Simulation summary

* Ca2ScTaO6 (R-3): SevenNet-0 (machine-learned potential) cell volume per atom 12.7 A^3/atom
* SnTaNbO6 (Cm), biaxial ε_∥ = -0.5%, (001) plane: PBEsol cell volume per atom 14.3 A^3/atom
* AlBN2 (P-4m2), biaxial ε_∥ = +1.5%, (110) plane: LDA cell volume per atom 8.0 A^3/atom
* AgGaSeTe (I212121): r2SCAN+SOC cell volume per atom 27.7 A^3/atom
* Y4Si3Ge5 (C2): PET-OMAD-S (machine-learned potential) cell volume per atom 20.2 A^3/atom
* rock salt cadmium selenide, biaxial ε_∥ = -1%, (001) plane: optB88-vdW cell volume per atom 23.3 A^3/atom; vs measured: unstrained CdSe (P63mc): volume = 28.05 Å³/atom (diffraction)
* Hg2Zn2SeTe3 (P-4m2): PBE0 cell volume per atom 30.4 A^3/atom
* Zn2VN3 (Cmc2_1): SOGGA cell volume per atom 11.3 A^3/atom